At the vdW-DF2 level, Au (Fm-3m) shows a longitudinal acoustic velocity (v_L) of 2.43 km/s, a shear wave velocity of 0.573 km/s and a Debye temperature θ_D of 71.0 K. In experiments on it, the longitudinal speed of sound is 3.24 km/s (approximate), the transverse speed of sound is 1.2 km/s (polycrystal, 295 K) and the Debye temperature is 165 K (fcc).

At the PBE+D3 level, rutile O2Ti (P42/mnm, No. 136) (remark: of the electrons alone, at long wavelengths) shows a refractive index n of 2.80 and an optical birefringence of 0.253. Experimentally, it has a refractive index of 2.903 (rutile, at 589 nm, higher of two principal indices) and a size of the birefringence of 0.287 (rutile, visible).

At the r2SCAN+rVV10 level, CsOH (Cmc21) shows a theoretical minimum direct band gap of 4.45 eV.

According to vdW-DF-cx, As2Na2OTi2 (I4/mmm, No. 139) has a formation energy per atom of -1.30 eV atom⁻¹.